{"formula": "LuThPt", "sg": "Fmmm", "xc": "DFT (r2SCAN)", "net spin moment [μ_B/atom]": 0.1}
{"formula": "SnFeMn₂", "sg": "P2₁/m, No. 11", "xc": "DFT (PBE)", "net spin moment [μ_B/atom]": 0.3, "experimental value": "SnFeMn2 (alloy, P63/mmc): saturation moment per atom = 1.045 μB (5 K, neutron powder diffraction)"}
{"formula": "IrW₂B₆", "sg": "Cmcm, No. 63", "xc": "DFT (PBE)", "net spin moment [μ_B/atom]": 0.0}
{"formula": "Mg₄As₂Te", "sg": "R3̄m, No. 166", "xc": "r2SCAN+rVV10", "net spin moment [μ_B/atom]": 0.0}
{"formula": "lithium metathioborate (LiBS₂)", "sg": "Pna2₁, No. 33", "xc": "DFT (PBE)", "net spin moment [μ_B/atom]": 0.0}
{"formula": "BiAcTe", "sg": "Pnma, No. 62", "xc": "DFT (r2SCAN)", "net spin moment [μ_B/atom]": 0.0}
{"formula": "spinel CdGa2O4", "sg": "Fd-3m", "xc": "DFT (r2SCAN)", "net spin moment [μ_B/atom]": 0.0}
{"formula": "Co5Ru13H2", "sg": "P3m1", "xc": "DFT (PBEsol)", "remark": "the magnetic order is undecided", "net spin moment [μ_B/atom]": 0.4}
{"formula": "K₂S₃O₁₀", "sg": "C2, No. 5", "xc": "DFT (r2SCAN)", "net spin moment [μ_B/atom]": 0.0}
{"formula": "IrMnHf₂", "sg": "Fm3̄m, No. 225", "xc": "DFT (r2SCAN)", "net spin moment [μ_B/atom]": 0.0}
{"formula": "Fe₂RbO₄", "sg": "C2/m, No. 12", "xc": "r2SCAN+U", "net spin moment [μ_B/atom]": 0.0}
{"formula": "zinc hexathiohypodiphosphate (Zn₂P₂S₆)", "sg": "C2/m, No. 12", "xc": "r2SCAN+D4", "net spin moment [μ_B/atom]": 0.0}